With r2SCAN, we obtain for the (010) surface of Sc4InN5 (space group Immm) (4.5 Å film) an electron affinity of 2.50 eV. Calculations on the (11-20) facet of In2BPSb2 (space group P3m1) (8.4 Å thick layer) with PBEsol (remark: doubtful: it includes the strain energy of another functional's geometry) yield a surface formation energy of 0.38 J m-2. With r2SCAN, we obtain for CuAu-type BiLi a density of states N(E) averaged over approximately EF ± 0.4 eV of 0.290 states/eV per atom. With revTPSS, we obtain for Ga substituting for Ge (4-fold site) in SnGe4SiN8 (space group C2/m) (1 in 8) (remark: doubtful: it includes the strain energy of another functional's geometry) an energy of substitution of 0.45 eV. Calculations on Ba2SeSO6 (space group Pm) with MACE-MPA-0+D3(BJ) (machine-learned potential) yield a transverse sound velocity vt of the polycrystalline aggregate of 2.326 km/s and a ΘD (elastic) of 299.0 K. With LDA, we obtain for ZnCrMg6O8 (space group P4/mmm) a density of states N(E) averaged over approximately EF ± 0.4 eV of 0.087 states/eV per atom, a spin polarization near the Fermi level of 40.56 % and a highest spin moment of any atom of 3.417 μ_B. With r2SCAN, we obtain for a Ge dopant on an As site (GeAs) in skutterudite Os4LaAs12 (1 of 24 replaced) an a-axis lattice constant of 8.582 Å, a mean distance between the dopant and its 4 nearest neighbours of 2.557 Å and a relative change in volume per atom of 0.201 %. Calculations on an isolated sheet of 1T-HfS2 (space group P-3m1) (4 layers thick) with r²SCAN+rVV10 yield a calculated Eg^dir of 2.221 eV. Calculations on the (100) facet of ordered Ga0.6Al0.4Sb (space group I-4m2) (6.6 Å thick layer) with PBE yield a surface formation energy of 0.51 J m-2. Calculations on a neutral O vacancy (VO) (next to 2 Ta) in NbTaK2O6 (space group P4/mmm) (30-atom simulation cell, with respect to the elemental phases) with SevenNet-0 (machine-learned potential) yield an E_f of 5.05 eV. With WC, we obtain for a neutral Cd vacancy (VCd) (3-fold site) in Cd2BaCSe (space group P3m1) ((0001) biaxial strain ε = -1% (indexed on the ordered crystal's axes), 30 atoms per cell, elemental reference states) (remark: doubtful: it includes the strain energy of another functional's geometry) an E_f of 1.63 eV. Calculations on CdO (space group Fm-3m) with SevenNet-0 (machine-learned potential) yield an average volume per atom of 13.7 Å³ per atom. Experimentally, CdO (Fm-3m) has a volume of 12.95 Å³/atom (diffraction).